Pb6 S5 Te1 (C2/m); HSE06; lowest optical-branch frequency at the BZ center (negative for an imaginary mode) -39.85 cm-1
FePd4Au (Pmmm); PBEsol+DMFT; largest persistent d-electron local moment in the paramagnet 2.999 Bohr magnetons; largest instantaneous d-electron local moment 3.102 Bohr magnetons
B-type scandium oxide (C2/m), +0.75% strain applied along the [001] axis; r²SCAN; V/N 11.1 A^3/atom [lab value: unstrained Sc2O3 (Ia-3): volume 11.92 Å³/atom (diffraction)]
H2 Lu1 O2 Y1 (P4̄m2); PBEsol; low-frequency dielectric constant 15.8
ScInSb2S6 (R3m); PBE0; calculated Eg^dir 1.805 eV
barium calcium tungstate (C2/m), ε = +2% along [001], all other strain components zero; HSE06; calculated bandgap 4.31 eV [lab value: unstrained Ba2CaWO6 (I4/m): optical gap 3.6 eV (at room temperature, from the onset of optical absorption)]
S4 Se2 Ti3 (C2/m), under an applied pressure of 1 GPa; r2SCAN+D3(BJ); lowest optical-branch frequency at the BZ center (negative for an imaginary mode) 107.2 cm-1
Au1 Cu1 In2 Ni1 (Cm); PBEsol; V/N 17.1 A^3/atom
C6 Mo1 Nb1 W4 (P6̄m2); AM05; E_f -0.22 eV per atom
SrInO6I (P312); PET-MAD-S 1.6 (machine-learned potential) (remark: without LO-TO splitting); highest-frequency Γ mode without LO–TO splitting 688 cm-1
Hg2 Mg3 Se3 Te2 (Cm); HSE06; E_f -0.87 eV per atom
Ag2 Ba2 F2 Se1 Te1 (P4mm), +3% (100) biaxial strain; PBEsol; V/N 23.6 A^3/atom
P1 Y5 (C2/m); PBEsol; V/N 29.3 A^3/atom
Y2LiSb4 (P-4m2); HSE06; V/N 25.3 A^3/atom
Be1 Cd2 Te4 Zn1 (R3m); r²SCAN; calculated Eg^dir 1.538 eV
Ag1 Rh2 Zn3 (P4/mmm); PBEsol; basal-plane ρλ 12.04 10⁻¹⁶ Ω m²; c-axis resistivity–mean free path product 21.33 10⁻¹⁶ Ω m²; ν_VRH 0.322; aggregate compressional wave velocity VP 4.924 km s⁻¹; aggregate shear-wave velocity VS 2.522 km s⁻¹; θD from elastic constants 351.0 K